| crystal | symmetry | case | functional | remark | result | lab value |
|---|---|---|---|---|---|---|
| HfZrGe2O8 | I-4m2 | under biaxial strain of +0.8% in the (100) plane | DD-r2SCANH | - | computed band-gap energy 7.30 eV | - |
| Y5InN6 | P2/m | +2.4% biaxial strain in the (010) plane, other dimensions held | DD-RSH-CAM | - | computed band-gap energy 1.75 eV | - |
| PdNO2F6 | Cmmm | at 1.5 GPa | r2SCAN+D3(BJ) | - | DOS near E_F (about ±0.2 eV) 0.499 states/eV per atom; spin polarization around the Fermi energy -92.11 %; highest spin magnetic moment among all atomic sites 0.375 μ_B | - |
| Cd5OTe4 | I-4m2 | - | DFT-PBEsol | - | bulk elastic modulus 48 GPa | - |
| YIr | P6_3/mmc | - | HSE03 | doubtful: it relaxed to a cell whose proportions differ from the given one's by over 8% | Debye temperature from elastic wave velocities 217.9 K | - |
| MoNi2Zn | P4/mmm | - | PET-OMat-S (machine-learned potential) | - | Voigt–Reuss–Hill shear modulus 83.53 GPa; isotropic Young's modulus in the Voigt–Reuss–Hill (VRH) scheme 217.9 GPa; elastic stiffness constant C11 324.4 GPa; elastic stiffness constant C12 101.0 GPa; elastic stiffness constant C13 148.7 GPa; elastic stiffness constant C33 232.9 GPa | - |
| RuB | Immm | - | DFT-PBEsol | - | λ 0.219; electron mean free path λ (300 K) 17.89 nm | - |
| 2H-BaNiO3 | P6_3/mmc | under biaxial strain of -0.75% in the (10-10) plane | optB86b-vdW | - | computed smallest direct gap 1.151 eV | - |
| TaW2Ti | Imm2 | - | MACE-MPA-0 (machine-learned potential) | - | atomic volume 16.6 Å^3/atom | - |
| SrCa2NSb | P4/mmm | - | DD-r2SCANH | - | computed smallest direct gap 1.142 eV | - |
| stannite Cu2HgSnS4 | - | - | DFT-HSE06 | - | atomic volume 21.6 Å^3/atom | - |
| Sc6SiGeC2 | Fm-3m | - | DFT-r2SCAN | - | atomic volume 17.3 Å^3/atom | - |
| Sc3InAlN5 | Imm2 | - | DFT-r2SCAN | - | E_f -1.49 eV per atom | - |
| CaMgAu2In2 | P-3m1 | - | DFT-PBEsol | without LO-TO splitting | highest optical phonon frequency at Γ 222 cm^-1 | - |
| TaO | R-3m | on the lattice of VO | DFT-PBEsol | - | DOS near E_F (about ±0.2 eV) 0.331 states/eV per atom; ⟨v_F⟩ 9.919 10⁵ m/s | - |
| CsAcSe2 | P6_3/mmc | under biaxial strain of +1.6% in the (11-20) plane | DFT-r2SCAN | - | lowest zone-centre optic mode frequency (negative when imaginary) 23.42 cm^-1; ε_∞ (isotropic average) 4.415; direction-averaged n(0) 2.101 | - |
| VZn2 | P6/mmm | - | WC | not the ground state; doubtful | DOS near E_F (about ±0.2 eV) 0.832 states/eV per atom; ⟨v_F⟩ 1.990 10⁵ m/s | - |
| FeRuRhGe | F-43m | - | MACE-MPA-0 (machine-learned potential) | - | Voigt–Reuss–Hill shear modulus 79.99 GPa; isotropic Young's modulus in the Voigt–Reuss–Hill (VRH) scheme 215.9 GPa; elastic stiffness constant C11 305.0 GPa; elastic stiffness constant C12 206.1 GPa; elastic stiffness constant C44 110.5 GPa; Poisson's ratio (Hill) 0.349 | - |
| B4N2PAs | R3m | - | SevenNet-l3i5 (machine-learned potential) | doubtful: it relaxed to a cell whose proportions differ from the given one's by over 8% | E_f -0.15 eV per atom | - |
| AgZnAsO4 | I-4 | - | DFT-r2SCAN | doubtful: two programs disagree under PBEsol | shortest As–neighbor distance in the first coordination shell 1.694 angstrom; longest As bond length in the first coordination shell 1.694 angstrom | - |
| LiNiP | P4/nmm | - | DFT-PBEsol | - | atomic volume 13.0 Å^3/atom | - |
| Al2S3 | I4_1md | - | DSH | - | computed band-gap energy 5.21 eV | Al2S3 (wurtzite): band gap 4.1 eV (298 K) |
| MgO | P4_2/mnm | ε_[110] = -1.5%, uniaxial | DFT-r2SCAN | doubtful: differences from other cells or methods may come from unequal k-meshes, smearings or other settings; without LO-TO splitting | highest optical phonon frequency at Γ 632 cm^-1 | unstrained MgO (rocksalt, Fm-3m): highest zone-centre phonon 401 cm⁻¹ (powder, IR absorption) |
| LaFe2C2 | I4/mmm | - | DFT (LDA) | - | DOS near E_F (about ±0.2 eV) 0.684 states/eV per atom | - |